DFT results

Experimentally, unstrained Sb2Te3 (R-3m) has a = 4.264, c = 30.458 Å (302 K, diffraction) and a density of 6.5 g/cm³ (300 K). Within PBE+D3(BJ), Sb₂Te₃ (diantimony tritelluride) in R3̄m (under biaxial strain of -1% in the (0001) plane) is found to have an a-axis length of 4.229 Å, a c lattice constant of 30.19 Å, a mass density of 6.672 g/cm3, a ⟨d_NN⟩ of 3.024 Å, a smallest first-neighbour distance of antimony of 2.995 Å and a largest Sb–ligand distance in the first coordination shell of 3.141 Å. AlGa₃N₄ in Pm was studied in DFT (PBE) (remark: without LO-TO splitting), where its highest-frequency Γ mode without LO–TO splitting equals 680 1/cm. MnTi₂O₄ in Imm2 was studied in DFT-LDA, where its formation enthalpy equals -2.8 eV atom⁻¹. CoIr₂Si₆ in P3̄m1 was studied in DFT (PBEsol), where its volume equals 14 Å³ per atom.